At the r2SCAN+rVV10 level, CsIO3 (Pmn21, No. 31) shows an atomic volume of 19.7 Å³/atom. Experimentally, CsIO3 (R3m) has a volume of 20.37 Å³/atom (296 K, diffraction).
At the r2SCAN level, NbSm3O7 (Amm2, No. 38) shows a maximum electromechanical coupling coefficient k_t² of 10.9 %, a largest d33 over all crystal orientations of 18.1 pC/N, an e33,max of 1.98 C/m2, a largest thin-film transverse piezoelectric coefficient e31,f of 1.68 C/m2, a maximum longitudinal piezoelectric voltage coefficient of 67.6 mV m/N and a (e31,f²/ε)_max of 11.0 GPa.
At the r2SCAN level, B33 HfNi (Cmcm) shows a crystal density of 12.32 g/cm^3, a formation energy ΔEcp relative to the most competing phases of -76 meV per atom, a cohesive energy of 6.01 eV per atom and a total DOS at the Fermi energy of 0.56 per eV per atom.
At the r2SCAN with spin-orbit coupling, by independent particles and with the shift to HSE06's gap, where absorption reaches 1 per μm level, KSbBr4 (Pnna, No. 52) (gap: HSE06, wavelength: 589, thickness: 500) shows a threshold energy hν for an absorption coefficient of 1 per μm including the spin-orbit interaction of 3.46 eV.
According to r2SCAN, Na3As-type Li3P has a net magnetic moment μ of 0.00 Bohr magnetons per atom.
At the r2SCAN level, Li5SbSe (P4/mmm, No. 123) shows a maximum eigenvalue of the hole effective-mass tensor of 8.37 mₑ, a vertical energy spacing from the valence band edge to the next band below of 1.12 eV, a smallest vertical gap to the next band up among states near the conduction band edge of 0.55 eV, a smallest separation ΔE_min to the next band for near-edge hole states of 1.04 eV, an energy separation between the CBM and the opposite-spin conduction band edge of 0.00 eV and an energy separation between the VBM and the opposite-spin valence band edge of 0.00 eV.
At the r2SCAN level, brannerite-type V2MgO6 shows an optical dielectric constant of 4.93.
According to r2SCAN, BiNb6Ta (Pm-3, No. 200) has a crystal density of 10.44 g/cm^3, a formation energy ΔEcp relative to the most competing phases of -15 meV per atom, a cohesive energy of 6.15 eV per atom and a total DOS at the Fermi energy of 0.48 per eV per atom.
At the r2SCAN level, TiLaGe3 (P63/mmc, No. 194) shows a Drude plasma frequency calculated with r2SCAN of 2.80 eV, a ρ(300 K) for 8 nm × 8 nm wire from r2SCAN of 74.3 uOhm cm, a Ziman resistivity ρe-ph at T = 77 K (r²SCAN) of 3.75 uOhm cm, a temperature coefficient of the phonon-limited resistivity at 300 K in r2SCAN of 0.38 % per K, a Drude mean free time of electrons at 300 K from the r2SCAN functional of 21.6 fs and a r2SCAN electrical resistivity anisotropy ratio (max/min) of 1.11.
According to r2SCAN, ScCuSn (F-43m) has an atomic volume of 19.8 Å³/atom.
According to PBEsol, Reuss's bound at 300 K, AuPd2ZnO6 (Cmmm, No. 65) has a Reuss lower bound on the bulk modulus at T = 300 K from GGA-PBEsol of 183 GPa.
At the HSE06 with spin-orbit coupling level, YSc3Ge2C (P4/mmm) shows a HSE06 band gap including spin–orbit coupling of 0.00 eV and a signed inversion gap at the HSE06 level (positive if normal, negative if inverted) of -0.30 eV.
At the r2SCAN level, PtRe2C (P-6m2, No. 187) shows a net magnetic moment μ of 0.00 Bohr magnetons per atom.
At the HSE06 level, PbCs2F6 (P-3m1, No. 164) (remark: without LO-TO splitting) shows a highest optical phonon frequency at Γ of 515 cm-1.
At the the learned potential PET-MAD (at r2SCAN+rVV10's structures) level, TiHfCF2 (P3m1, No. 156) shows an E_f (MLIP) of -2.413 eV per atom, an E − E(mixture or other trial) by ML potential of 80 meV per atom and a machine-learned force field (MLFF) pressure in the DFT-optimised unit cell of 2.1 GPa.
According to r2SCAN+rVV10, Ba2H3I (P-3m1, No. 164) has a crystal density of 4.82 g/cm^3, a formation energy ΔEcp relative to the most competing phases of -12 meV per atom and a cohesive energy of 3.23 eV per atom.
At the r2SCAN level, L12 Pt3Zr (Pm-3m, No. 221) shows a crystal density of 17.27 g/cm^3, a formation energy ΔEcp relative to the most competing phases of 14 meV per atom, a cohesive energy of 6.79 eV per atom and a total DOS at the Fermi energy of 0.11 per eV per atom.
According to r2SCAN, Cu3MgS8 (C2/m) has a formation energy of -0.38 eV per atom.
According to r2SCAN, TaNiB2 (Pnma) has a crystal density of 11.43 g/cm^3, a formation energy ΔEcp relative to the most competing phases of -50 meV per atom and a total DOS at the Fermi energy of 0.21 per eV per atom. Measurements on TaNiB2 (phase not stated) find a density of 10.1 g/cm³.
At the perturbation theory (r2SCAN) level, Ti3ZrPb4O12 (I4mm, No. 107) (temperature: 300, bands: hse06, carriers: holes, doping: 19) shows an electronic relative permittivity εel provided to AMSET of 5.9.
At the r2SCAN level, MgGa2GeO6 (R3) shows an atomic volume of 9.6 Å³/atom.
According to r2SCAN, V2AlGaO8 (Cm, No. 8) (window: 50 200) has a wavenumber of the most intense infrared band in the 50–200 cm⁻¹ region of 159 cm-1, a band strength A of the most intense infrared absorption within 50–200 cm⁻¹ of 1418 km/mol per formula unit, a total IR intensity per unit volume between 50 and 200 cm⁻¹ of 13.06 km/mol per Å³, an intensity of the strongest IR band in the 50–200 cm⁻¹ region relative to the total IR intensity at all frequencies of 8 % and a maximum zone-center phonon frequency without the nonanalytic correction of 974 cm-1.
At the r2SCAN level, RhSb (Pnma, No. 62) shows an atomic volume of 18.6 Å³/atom. When it is measured, the volume is 18.23 Å³/atom (diffraction).
At the r2SCAN level, Mo3Cs2O10 (C2/c, No. 15) shows a calculated bandgap of 3.83 eV.
According to r2SCAN, K2UO4 (I4/mmm) has a static k value of 11.9.
According to HSE06, α-RuP4 has a calculated smallest direct gap of 1.61 eV. In experiments on it, the band gap is 0.38 eV (r, CdP4 type, powder, 300 to 500 K, thermal gap, twice the resistivity activation energy, resistivity vs temperature).
According to r2SCAN, Ga4ThY (P6/mmm, No. 191) has an electron-phonon resistivity at 300 K of 38.4 uOhm cm.
According to r2SCAN+D4, Cu4SI2 (C2, No. 5) has a crystal density of 5.86 g/cm^3.
According to r2SCAN, Pt3Ni3Zr2 (P-6m2, No. 187) has a crystal density of 13.25 g/cm^3, a formation energy ΔEcp relative to the most competing phases of 36 meV per atom, a cohesive energy of 6.07 eV per atom and a total DOS at the Fermi energy of 0.19 per eV per atom.
At the r2SCAN+rVV10 with independent particles and HSE06's gap, at long wavelengths level, KBr2Cl (P4/mmm, No. 123) shows a Δn(ω→0) in the IPA of 0.949 and a long-wavelength refractive index (IPA) of 1.87.
According to PBEsol with the coupling to phonons, Ru2BaSb2 (I4/mmm, No. 139) has a Sommerfeld constant γ of 4.31 mJ/(mol K²).
At the r2SCAN+rVV10 level, Pb3CN2S2 (C2/m, No. 12) shows a static k value of 66.3.